1. Ga3BAs4 (space group P-43m): PBE0@PBE calculated Eg 1.81 eV
2. PdF2-type magnesium difluoride: HSE06@PBE calculated Eg 9.38 eV [experiment: MgF2 (P42/mnm): band gap 12.4 eV (reflectance)]
3. AlBN2 (space group Cm), (010) surface, 8.2 Å film: LAK calculated Eg 2.38 eV
4. TiPI (space group P3m1), sheet, 2 layers: r²SCAN calculated Eg 0.15 eV
5. Sn3SiGe4 (space group P-43m, #215): r²SCAN (remark: doubtful: so small a gap may close between the k-points) calculated Eg 0.09 eV
6. Sn2SiGe3 (space group P3m1): r²SCAN calculated Eg 0.00 eV
7. chalcopyrite cadmium germanium diarsenide(110), 12.6 Å slab: PW91 calculated Eg 0.65 eV [experiment: bulk CdGeAs2 (I-42d): band gap 0.53 eV]
8. MgZnO2(11-20) (space group R3m, #160), 6.5 Å slab: DFT-LDA calculated Eg 1.95 eV [experiment: MgZnO2 (alloy, P63mc): band gap 4.5 eV (film)]
9. Ge4SSeTe2 (space group Cm), (010) surface, 8.0 Å film: HSE06@PBE calculated Eg 1.05 eV
10. Pb5S3SeTe(11-20) (space group R3m, #160), 6.4 Å slab: DFT-LDA calculated Eg 0.52 eV
11. PbSn3O4 (space group Amm2, #38): PBE+D3(BJ) calculated Eg 0.21 eV
12. W (wolfram) (space group Im-3m, #229), (110) surface, 8.9 Å slab: PW91 calculated Eg 0.00 eV [experiment: bulk W (Im-3m): band gap 0 eV (a metal, no gap)]
13. InN (space group F-43m), (110) surface, 7.1 Å film: GGA-PBE calculated Eg 0.65 eV [experiment: bulk InN (zincblende, F-43m): band gap 0.61 eV (direct)]
14. BiTaSe4, two-dimensional structure: HSEsol (remark: doubtful: the step to a band edge, which was taken from another method's bands, may not hold here) calculated Eg 0.00 eV
15. MoO2 (molybdenum(IV) oxide) (space group Fd-3m, #227): r²SCAN calculated Eg 0.00 eV
16. wurtzite MgO (space group P63mc), (11-20) surface, 9.9 Å film: GGA-PBEsol calculated Eg 3.13 eV [experiment: bulk MgO (rock-salt, Fm-3m): band gap 7.8 eV (approximate)]